DFT-PBE run on GaAl4P5 (I-4m2), (100) surface, 3.9 Å film finished: ionization energy = 5.96 eV
DFT-PBEsol run on trigonal NbSiC2 (P3m1), phosphorus-on-carbon substitution (P_C) (site 2 of 6), substitution level 1/18 finished: lattice parameter a = 3.200 Å, cell length c = 16.78 Å, ⟨d_NN⟩ (dopant site, 4-fold coordination) = 2.369 Å, volumetric strain based on volume per atom = 2.108 %
Stillinger-Weber (force field) run on cubic ordered Cd0.75Hg0.25Te (P-43m) finished: mixing energy relative to CdTe and HgTe in the F-43m structure = 0.017 meV per atom
DFT-PBEsol run on tetragonal Cs3KCl2I2 (I4/mmm) finished: average volume per atom = 47.2 A^3/atom
DFT-PBEsol run on monoclinic KCu3S2 (C2/m), (100) slab, 13.2 Å thick film finished: theoretical bandgap energy = 0.24 eV; vs experimental value: bulk KCu3S2 (C2/m): band gap 1.46 eV (powder, UV-vis absorption)
DFT-r2SCAN run on orthorhombic Ta2WMoS8 (Pmm2), neutral oxygen interstitial (O_i), 24-atom simulation cell (remark: doubtful: the cell, or its vacuum, may be too small for this result) finished: density of states N(E) averaged over approximately E_F ± 0.4 eV = 0.203 states/eV per atom
DFT-PBEsol run on monoclinic KLuS2 (C2/m), bismuth-on-sulfur substitution (Bi_S), doped at 1 in 18, biaxially strained by -1.5% in the (10-10) plane finished: lattice parameter a = 6.930 Å, unit-cell parameter b = 3.850 Å, cell length c = 7.462 Å, ⟨d_NN⟩ (dopant site, 3-fold coordination) = 3.002 Å, volumetric strain based on volume per atom = 1.462 %
PET-OMat-S (machine-learned potential) run on rock-salt CdO, neutral oxygen-site vacancy (V_O), Cd-rich limit, 32-atom supercell finished: energy of formation = 0.76 eV